When HfN3TiZr [Imm2] (+1.6% biaxial strain in the (001) plane) is calculated with GGA-PBE, the cell length a is 3.217 Å, the b-axis lattice constant is 4.552 Å, the c is 9.398 Å, the volumetric mass density is 8.678 g/cc, the average distance from each atom to its closest neighbor is 2.222 Å and the minimum first-shell coordination distance d_min of Ti is 2.211 Å.

When calcium carbonate [Pnma] (-2% uniaxial strain along [001]) is calculated with GGA-PBE, the cell length a is 6.728 Å, the b-axis lattice constant is 8.570 Å, the c is 4.452 Å, the volumetric mass density is 2.590 g/cc, the average distance from each atom to its closest neighbor is 1.514 Å and the minimum first-shell coordination distance d_min of Ca is 2.380 Å. Experiment gives CaCO3 (aragonite, Pnma) a = 4.96, b = 7.964, c = 5.742 Å (single crystal, 300 K, Pmcn setting, single-crystal XRD, on the paper's own axes). Experiment gives unstrained CaCO3 (aragonite, Pnma) a density of 2.95 g/cm³ (from specific gravity).

When lithium cobalt(II) phosphate [Pnma] is calculated with PBE+U, the cell length a is 9.117 Å, the b-axis lattice constant is 6.361 Å and the c is 4.905 Å. When LiCoPO4 (Pnma) is measured, a = 10.202, b = 5.918, c = 4.709 Å (243 K, diffraction, on the paper's own axes).

When Al4BGaN6 [Cm] (at 6 GPa) is calculated with GGA-PBE, the cell length a is 11.15 Å, the b-axis lattice constant is 3.034 Å, the c is 7.148 Å, the volumetric mass density is 3.867 g/cc, the average distance from each atom to its closest neighbor is 1.781 Å and the minimum first-shell coordination distance d_min of N is 1.569 Å.

We ran PBE+U on B2CaNi2O6 [I-42m] and found that its cell length a is 8.987 Å and its c is 6.603 Å.

We ran GGA-PBEsol on bcc molybdenum (-1.2% uniaxial strain along [111]) and found that its cell length a is 3.123 Å, its volumetric mass density is 10.46 g/cc, its average distance from each atom to its closest neighbor is 2.676 Å, its minimum first-shell coordination distance d_min of Mo is 2.676 Å, its largest Mo–ligand distance in the first coordination shell is 2.714 Å and its mean transverse strain ε_trans is 0.378 %. As measured, unstrained Mo (bcc, Im-3m) has a = 3.14 Å (293 K) and a density of 10300 kg/m³.

When AgAl2Co [P4/mmm] (-1.2% biaxial strain in the (001) plane) is calculated with GGA-PBEsol, the cell length a is 2.820 Å, the c is 6.817 Å, the volumetric mass density is 6.761 g/cc, the average distance from each atom to its closest neighbor is 2.537 Å, the minimum first-shell coordination distance d_min of Ag is 2.820 Å and the largest Ag–ligand distance in the first coordination shell is 2.824 Å.

We ran r²SCAN on Ge3N8Zr3 [C2] (+0.5% biaxial strain in the (100) plane) and found that its cell length a is 9.631 Å, its b-axis lattice constant is 7.595 Å, its c is 6.826 Å, its volumetric mass density is 5.587 g/cc, its average distance from each atom to its closest neighbor is 1.892 Å and its minimum first-shell coordination distance d_min of Zr is 2.019 Å.